Within vdW-DF2, Y-123 in Pmmm, #47 is found to have an isotropic shear modulus of 48.0 GPa, an isotropic Young's modulus of 123 GPa, an isotropic Poisson's ratio of 0.287, an elastic constant C11 of 188 GPa, an elastic constant C12 of 105 GPa and an elastic constant C13 of 50.9 GPa. In experiments on it, the shear modulus is 63.09 GPa (powder, 0 K, ultrasonic pulse-echo), the Young's modulus is 157.9 GPa (powder, 0 K, ultrasonic pulse-echo) and the Poisson's ratio is 0.26 (nominal oxygen content).